First-principles data

[PBE] Ba1 Ir1 O4 Sr1 (I4mm, tetragonal): cell volume per atom = 15.1 Å³ per atom
[EAM (force field)] Co1 Ni6 Pt1 (P4/mmm, tetragonal): cell volume per atom = 11.2 Å³ per atom
[LDA] ordered Sn0.375Si0.625 (C2/c, monoclinic), ε_[100] = -3.6%, uniaxial: cell volume per atom = 23.6 Å³ per atom
[PBEsol] Ag1 Au4 In1 (R3, rhombohedral), +2% (0001) biaxial strain: cell volume per atom = 17.9 Å³ per atom
[PBEsol] As1 B1 In1 N1 (Pmm2, orthorhombic): cell volume per atom = 15.7 Å³ per atom
[SevenNet-l3i5 (machine-learned potential)] Co1 Fe3 (Cmmm, orthorhombic), ε_[010] = +1.5%, uniaxial: cell volume per atom = 11.3 Å³ per atom
[PBEsol] cubic perovskite KMgH3: cell volume per atom = 12.5 Å³ per atom; vs measured: volume = 13.04 Å³/atom (diffraction)
[Tersoff (force field)] ordered Si0.125Ge0.875 (Pmm2, orthorhombic), -0.5% (001) biaxial strain: cell volume per atom = 22.1 Å³ per atom